Calculated properties

Calculations on a neutral As-on-Al antisite (4-fold site) in In3AlN2As2 [Pm] (32-atom cell, from the pure elements) with DFT-PBEsol yield a formation enthalpy of 1.90 eV.
Calculations on Sc substituting for Th in ThSnI6 [P-31c] (1 in 4) with DFT (r2SCAN) yield a ΔE_sub of 1.87 eV.
As measured, GeS2 (Fdd2) has a = 11.66, b = 22.34, c = 6.86 Å (diffraction, on the paper's own axes). Calculations on GeS2 [No. 43] with DFT (r2SCAN) yield a unit cell dimension b of 22.71 Å.
With DFT-PBEsol, we obtain for a (100)-oriented film of CeCoGe3 (approx. thickness 11 Å, Y instead of the outermost Ce) (remark: doubtful) a density of states N(E) averaged over approximately EF ± 0.2 eV of 1.019 states/eV per atom and a spin polarisation of the electronic states near the Fermi level of 33.36 %.
With DFT-PBEsol, we obtain for Ru3Ga [P63/mmc] (remark: doubtful: the cell is unstable against strain in DFT) a single-crystal elastic constant C44 of 39.11 GPa and a Poisson's ratio νH in the Hill approximation of 0.454.
With hybrid DFT (HSE06), we obtain for the (110) surface of MnCo2Ga8 [No. 65] (d_slab = 6.4 Å) a density of states N(E) averaged over approximately EF ± 0.2 eV of 0.281 states/eV per atom, a spin polarisation of the electronic states near the Fermi level of 7.90 % and a largest atomic spin magnetic moment of 3.569 μB.
Calculations on a two-dimensional (2D) nanosheet of Li2ThBr6 [No. 162] (1L nanosheet) with r2SCAN+rVV10+SOC yield a cleavage energy of 0.18 J/m2.
Calculations on substitutional zinc on the indium site in SrInP [No. 156] (1 in every 9 substituted) with mBEEF (remark: doubtful: it includes the strain energy of another functional's geometry) yield a ΔE_sub of 0.67 eV.
With DFT-PBEsol, we obtain for SrMg6Sn2 [No. 123] (remark: doubtful) a density of states N(E) averaged over approximately EF ± 0.4 eV of 0.378 states/eV per atom.
Calculations on the (001) surface of RbTiSe2 [No. 15] (d_slab = 5.5 Å) with DFT-PBEsol yield a VBM depth below vacuum of 3.75 eV.
Calculations on the (100) surface of V2MoO6 [No. 136] (d_slab = 9.3 Å) with v2-sregTM (remark: doubtful) yield a density of states N(E) averaged over approximately EF ± 0.2 eV of 0.362 states/eV per atom, a spin polarisation of the electronic states near the Fermi level of 68.31 % and a largest atomic spin magnetic moment of 1.099 μB.
Calculations on NbVMo2Pt8 [No. 69] with DFT (r2SCAN) (remark: doubtful: two programs disagree under PBEsol) yield a RI at 589 nm of 4.851 and an extinction coefficient κ (λ = 589 nm) of 3.716.
Calculations on Sr4Cu4BiSb3 [No. 44] with PET-OMat-S (machine-learned potential) yield a ΔHf of -0.64 eV/atom.
With MACE-MPA-0 (machine-learned potential), we obtain for N substituting for O (site 3 of 3) in β-Li3PO4 [Pmn21] (1 in 16) a ΔE_sub of 5.32 eV.
With HISS, we obtain for the (110) surface of MgLa2Y [No. 99] (d_slab = 10.4 Å) a density of states N(E) averaged over approximately EF ± 0.2 eV of 1.040 states/eV per atom.
Calculations on V3S4 [P63/m] with SCAN+rVV10 (remark: doubtful: it includes the strain energy of another functional's geometry) yield a ΔHf of -1.20 eV/atom.
With DFT (r2SCAN), we obtain for Ca2AlGa7 [No. 21] a density of states N(E) averaged over approximately EF ± 0.4 eV of 0.221 states/eV per atom and a formation energy referenced to the I4/mmm phases of CaAl4 and CaGa4 of -14.93 meV atom⁻¹.
With r2SCAN+rVV10, we obtain for the (001) surface of TiV3 [No. 63] (d_slab = 6.3 Å) a surface formation energy of 2.61 J/m2.
Calculations on substitutional palladium on the silver site (site 2 of 2) in PtAgO2 [No. 10] (1 in every 6 substituted) with DFT-PBEsol (remark: doubtful: it relaxed to a cell whose proportions differ from the given one's by over 8%) yield a ΔE_sub of 0.70 eV.
With DFT (r2SCAN), we obtain for the (10-10) surface of RuCoCu [No. 164] (d_slab = 6.7 Å) a net magnetic moment μ of 0.78 μB per atom.
In experiments on undoped Ga2S3 (monoclinic, Cc), the band gap is 3.05 eV (single crystal, 300 K, thermoreflectance). Calculations on substitutional rhodium on the gallium site (site 2 of 2) in hexagonal Ga2S3 (1 in every 12 substituted) with WC yield a theoretical largest gap near EF of 0.688 eV and a theoretical highest occupied to lowest unoccupied eigenvalue gap of 0.688 eV.
With DFT (r2SCAN), we obtain for the (110) surface of AgCu3 [No. 123] (d_slab = 9.5 Å) an E_vac − EF of 4.44 eV.
Calculations on BaSr3PBr5 [No. 44] with hybrid DFT (HSE06) yield a volume of 35.7 Å3/atom.
With DFT-PBEsol, we obtain for Sc8Ta [No. 139] a single-crystal elastic constant C33 of 82.71 GPa, a single-crystal elastic constant C44 of 41.25 GPa, a Poisson's ratio νH in the Hill approximation of 0.304, a polycrystalline longitudinal sound velocity of 4.759 km s⁻¹, a vt (polycrystal) of 2.525 km s⁻¹ and a Debye characteristic temperature from elastic data of 297.5 K.